First-principles data

K$_{2}$MnSe$_{2}$ (Ibam) by r²SCAN => bulk modulus K 24 GPa
Ca$_{2}$ZnSi (P2$_{1}$/m) by r²SCAN => bulk modulus K 45 GPa
HgZn$_{2}$Te$_{3}$ (Cc) by r²SCAN => bulk modulus K 46 GPa
Rh$_{2}$Se$_{3}$ (R$\bar{3}$m) by r²SCAN+rVV10 => bulk modulus K 74 GPa
BaMnP$_{2}$O$_{7}$ (P$\bar{1}$) by r²SCAN+U => bulk modulus K 60 GPa
y-YDS by r²SCAN => bulk modulus K 116 GPa [experiment: Y2Si2O7 (γ, P21/c): bulk modulus = 112 GPa (ceramic)]
CaMg$_{4}$Ag$_{2}$ (P4$_{2}$/mnm) by r²SCAN => bulk modulus K 46 GPa
MgZn$_{4}$S$_{5}$ (I$\bar{4}$) by r²SCAN+rVV10 => bulk modulus K 77 GPa
SrV$_{3}$O$_{7}$ (Pmmn) by r²SCAN => bulk modulus K 53 GPa
ZrFe$_{3}$Ge$_{2}$ (Pmmn) by r²SCAN => bulk modulus K 134 GPa
ZnGe(PO$_{4}$)$_{2}$ (C2/m) by r²SCAN+rVV10 => bulk modulus K 98 GPa
MgV$_{5}$O$_{10}$ (P1) by r²SCAN+U => bulk modulus K 149 GPa
cubic SrTiO3 (Pm-3m) by r²SCAN+rVV10 => bulk modulus K 194 GPa [experiment: bulk modulus = 174.1 GPa (perovskite, cubic, 298 K, adiabatic, from single-crystal elastic constants, ultrasonic pulse)]
Zr$_{3}$Al$_{3}$C$_{5}$ (P6$_{3}$/mmc) by PBEsol => bulk modulus K 206 GPa [experiment: bulk modulus = 202 GPa (ceramic)]
dicalcium ruthenate (P2$_{1}$/c) by r²SCAN => bulk modulus K 139 GPa
ScMo (P4/nmm) by r²SCAN => bulk modulus K 100 GPa
Au$_{2}$HfIn (Fm$\bar{3}$m) by PBEsol => bulk modulus K 149 GPa
Mg$_{2}$Ru$_{3}$O$_{8}$ (C2/m) by r²SCAN => bulk modulus K 139 GPa
Y$_{4}$MnSe$_{7}$ (Cm) by r²SCAN => bulk modulus K 66 GPa
α-gallia (R$\bar{3}$c) by r²SCAN => bulk modulus K 235 GPa [experiment: bulk modulus = 220 GPa (powder, synchrotron X-ray diffraction in a diamond-anvil cell)]
Na$_{6}$Hf$_{2}$O$_{7}$ (C2/c) by r²SCAN => bulk modulus K 86 GPa
CaHf$_{15}$O$_{31}$ (P1) by r²SCAN => bulk modulus K 203 GPa
TiWN$_{2}$ (P4/mmm) by r²SCAN => bulk modulus K 342 GPa
Sc$_{2}$Co$_{3}$Si (P6$_{3}$/mmc) by r²SCAN => bulk modulus K 137 GPa
InGeTe (R$\bar{3}$m) by PBEsol => bulk modulus K 26 GPa
SbAsTe$_{3}$ (C2/m) by r²SCAN+rVV10 => bulk modulus K 25 GPa
GaSn$_{2}$Bi (I$\bar{4}$2d) by LDA => bulk modulus K 44 GPa
Cr2TiO5 (Cmcm) by r²SCAN+U => bulk modulus K 191 GPa
Nb$_{2}$In$_{4}$C$_{5}$ (R$\bar{3}$m) by r²SCAN => bulk modulus K 124 GPa
Sr$_{4}$MnAs$_{4}$ (P4$_{2}$/nmc) by r²SCAN => bulk modulus K 44 GPa
BaAgO$_{2}$ (P4/mmm) by r²SCAN => bulk modulus K 96 GPa
Sc$_{2}$CuGa$_{3}$ (Pmm2) by r²SCAN => bulk modulus K 96 GPa